{"formula": "Sc6Co8Ir8Si7", "sg": "Fm-3m, #225", "case": "compare: mixture", "xc": "LDA", "volume in the local-density approximation [Å3/atom]": 13.24, "energy of formation ΔEf (DFT-LDA) [eV atom⁻¹]": -0.824, "highest LDA on-site magnetic moment [μ_B]": 0.38}
{"formula": "gamma-cuprous iodide", "case": "compare: mixture", "experimental value": "volume 27.74 Å³/atom (diffraction), formation enthalpy -0.351 eV/atom (marshite, 298 K)", "xc": "LDA", "volume in the local-density approximation [Å3/atom]": 25.19, "energy of formation ΔEf (DFT-LDA) [eV atom⁻¹]": -0.110}